DFT results

- ZrCl4 (space group Pca21): HSE06 with spin-orbit coupling HSE06 overall share of valence-band-edge spins along a single axis 76 %, ΔE_valley (VBM, HSE06) 0.000 meV
- rhombohedral Pb3 Sn1 Te4 (space group R-3m): r2SCAN electronic part of the relative permittivity (εel) 27.71; vs experiment: Sn0.25Pb0.75Te (alloy, Fm-3m): electronic permittivity = 38 (film, 300 K, infrared reflectivity)